First-principles data

GGA-PBEsol gives NaAgGa2Te4 (I-42m) a volume of 31 Å³/atom.
GGA-PBEsol gives Ba2AuAg3Pb4 (P-4m2) a volume of 28 Å³/atom.
HSE gives MoIr3Co2 (C2/m) (remark: doubtful) a volume of 14 Å³/atom.
HSE gives Al5As4Sb (I-4) a volume of 24 Å³/atom.
r2SCAN+rVV10 gives TiPt2Se3Te3 (P3m1) a volume of 24 Å³/atom.
PET-OMat-S (machine-learned potential) gives NbIr4Al (F-43m) a volume of 16 Å³/atom.
PET-OMAD-S (machine-learned potential) gives Pb3YTe4 (Cmmm) (remark: doubtful: it relaxed to a cell whose proportions differ from the given one's by over 8%) a volume of 33 Å³/atom.
optPBE-vdW gives cabriite (Pd2CuSn) (at 4 GPa) a volume of 16 Å³/atom.
r²SCAN gives FrKNaBi (P-3m1) a volume of 46 Å³/atom.
GGA-PBEsol predicts that ZrSc2Pt3Zn3 (Amm2) has a volume of 17 Å³/atom.
MACE-MPA-0 (machine-learned potential) gives CrW3C2N2 (P-6m2) a volume of 10 Å³/atom.
PET-OMat-S (machine-learned potential) predicts that U2Hf (P6/mmm) has a volume of 21 Å³/atom.
GGA-PBEsol predicts that rock-salt NbC (-1.6% biaxial strain in the (110) plane) has a volume of 11 Å³/atom. In experiments on unstrained NbC (Fm-3m), the volume is 11.16 Å³/atom (diffraction).
GGA-PBEsol predicts that Sb4Ta2O11 (P-1) has a volume of 14 Å³/atom.
r²SCAN predicts that NaLi2MoO4 (I-42m) has a volume of 11 Å³/atom.
r²SCAN gives Al2Ga2S5Se (C2) (+0.75% biaxial strain in the (001) plane) a volume of 18 Å³/atom.
LDA predicts that tetragonal SrZrO3 (I4/mcm) (at 6 GPa) has a volume of 13 Å³/atom. As measured, SrZrO3 (Pnma) at ambient pressure has a volume of 13.79 Å³/atom (diffraction).
r²SCAN gives Rb2LiRhF6 (Fm-3m) a volume of 14 Å³/atom.
SOGGA predicts that InGa3P3Sb (P3m1) has a volume of 23 Å³/atom.
r²SCAN gives Ce2N2Cl5 (Cmmm) (at 2 GPa) a volume of 25 Å³/atom.
GGA-PBEsol gives Zr4Ir3RhPt4Zn4 (P-43m) a volume of 16 Å³/atom.
GGA-PBEsol gives AgCu2Al4 (R-3m) a volume of 15 Å³/atom.
r²SCAN gives MnZn2Al6 (P-62c) (remark: doubtful) a volume of 15 Å³/atom.
GGA-PBEsol gives Ba2Au3Ge (Imm2) a volume of 27 Å³/atom.
GGA-PBEsol predicts that La6Co2Pd (P-31m) (P-31m order with 67% unlike pairs) has a volume of 30 Å³/atom.
SevenNet-l3i5 (machine-learned potential) gives Ir5Pd (Cmmm) a volume of 15 Å³/atom.
r²SCAN gives CeCuPb (P63/mmc) (remark: doubtful: it relaxed to a cell whose proportions differ from the given one's by over 8%) a volume of 25 Å³/atom.
r2SCAN+rVV10 predicts that LaRhAuGa2 (P4/nmm) has a volume of 20 Å³/atom.
GGA-PBEsol predicts that MnFeNi6 (P4/mmm) (at 4 GPa) has a volume of 11 Å³/atom.
GGA-PBEsol gives BaZrF6 (Fm-3m) (-0.75% biaxial strain in the (110) plane) a volume of 24 Å³/atom. In experiments on unstrained BaZrF6 (Cmme), the volume is 15.02 Å³/atom (293 K, diffraction).
GGA-PBEsol predicts that Pd8Sn2Bi (C2/m) has a volume of 17 Å³/atom.
HSE predicts that In2Si2O7 (C2/m) (-1.5% biaxial strain in the (010) plane) has a volume of 12 Å³/atom. As measured, unstrained In2Si2O7 (C2/m) has a volume of 11.89 Å³/atom (300 K, diffraction).